Simulation summary

crystal & space group & case & method & remark & highest Γ-point phonon frequency [cm⁻¹] & experimental value \\
\hline
Zn$_{2}$Hg$_{2}$BeSe$_{5}$ & No. 119 & [100] axis strained uniaxially by +2.4% & DFT-PBEsol & without LO-TO splitting & 459 & - \\
Cu$_{2}$ScLaO$_{4}$ & No. 164 & lattice fixed to that of YScCu$_{2}$O$_{4}$ & DFT-PBEsol & without LO-TO splitting & 790 & - \\
SnNbZr & No. 139 & biaxial ε$_{∥}$ = +2%, (110) plane & MACE-MPA-0 (machine-learned potential) & without LO-TO splitting & 208 & - \\
SnGa$_{2}$Sr$_{3}$Si & No. 44 & - & DFT-PBEsol & without LO-TO splitting & 274 & - \\
GaCuAgIr & No. 216 & - & PET-OMAD-S (machine-learned potential) & without LO-TO splitting & 199 & - \\
MgCoSb & No. 216 & - & MACE-MPA-0 (machine-learned potential) & without LO-TO splitting & 232 & - \\
Cu$_{2}$NiTa & No. 123 & - & PET-OMat-S (machine-learned potential) & without LO-TO splitting & 239 & - \\
In$_{2}$Sc$_{2}$GaN$_{5}$ & No. 12 & - & DFT (r2SCAN) & without LO-TO splitting & 620 & - \\
strontium gallate (SrGa$_{2}$O$_{4}$) & No. 11 & lattice fixed to that of SrIn$_{2}$O$_{4}$ & DFT-PBEsol & without LO-TO splitting & 517 & - \\
ZrPt2Ag & I4/mmm & - & DFT (r2SCAN) & without LO-TO splitting & 197 & - \\
GaSi$_{3}$C$_{3}$N & No. 6 & - & DFT (r2SCAN) & without LO-TO splitting & 855 & - \\
Si4Ge3Sn & Cm & -1% biaxial strain in the (001) plane & PET-OMAD-S (machine-learned potential) & without LO-TO splitting & 484 & - \\
In2S3 & R-3c & -3% biaxial strain in the (11-20) plane & DFT-PBEsol & without LO-TO splitting & 355 & unstrained In2S3 (beta, I41/amd): highest zone-centre phonon 368 cm⁻¹ (300 K, Raman) \\
Ba$_{3}$B$_{2}$Sn$_{3}$O$_{12}$ & No. 189 & lattice fixed to that of Ba$_{3}$B$_{2}$Ti$_{3}$O$_{12}$ & DFT-PBEsol & without LO-TO splitting & 1400 & - \\
Nb2Ge & P4/nmm & - & DFT-PBEsol & without LO-TO splitting & 320 & - \\
AlBSb$_{2}$ & No. 31 & - & DFT (r2SCAN) & without LO-TO splitting & 530 & - \\
NaGeP & No. 160 & - & DFT (LDA) & without LO-TO splitting & 370 & - \\
TaCa$_{2}$RbO$_{5}$ & No. 71 & - & DFT (r2SCAN) & without LO-TO splitting & 737 & - \\
Ni$_{2}$IrPtSi$_{2}$ & No. 156 & - & DFT-PBEsol & without LO-TO splitting & 408 & - \\
ScKTe2 & P-421m & - & DFT (r2SCAN) & without LO-TO splitting & 271 & - \\
In$_{6}$N$_{2}$PAs$_{3}$ & No. 156 & - & MACE-MPA-0 (machine-learned potential) & without LO-TO splitting & 518 & - \\
ZnHg$_{2}$BeTe$_{4}$ & No. 160 & biaxial ε$_{∥}$ = -1.2%, (10$\bar{1}$0) plane & DFT (r2SCAN) & without LO-TO splitting & 466 & - \\
BiNaSe$_{2}$ & No. 166 & lattice fixed to that of NaErSe$_{2}$ & DFT (r2SCAN) & without LO-TO splitting & 184 & - \\
Ba2CrVSO5 & I4mm & on the lattice of Ba2CrNbSO5 & DFT-PBEsol & without LO-TO splitting & 570 & - \\
vacancy-ordered double perovskite Cs2TeBr6 & Fm-3m & - & DFT-PBEsol & without LO-TO splitting & 193 & - \\
PbZr$_{3}$Sr$_{4}$O$_{12}$ & No. 229 & - & MACE-MPA-0 (machine-learned potential) & without LO-TO splitting & 755 & - \\
RuHfN & No. 129 & - & PET-MAD-S 1.6 (machine-learned potential) & without LO-TO splitting & 648 & - \\
PdPtCo$_{2}$Si$_{2}$ & No. 99 & - & hybrid DFT (HSE06) & without LO-TO splitting & 446 & - \\
Pt$_{8}$Sc & No. 139 & - & SevenNet-0 (machine-learned potential) & without LO-TO splitting & 186 & - \\
Al$_{3}$InAs$_{2}$P$_{2}$ & No. 156 & - & DFT-PBEsol & without LO-TO splitting & 440 & - \\
SnHg4Se5 & I-4 & - & DFT-PBEsol & without LO-TO splitting & 168 & - \\
TlCaSbBr$_{2}$Cl$_{4}$ & No. 5 & [001] axis strained uniaxially by -1.5% & DFT-PBEsol & without LO-TO splitting & 236 & - \\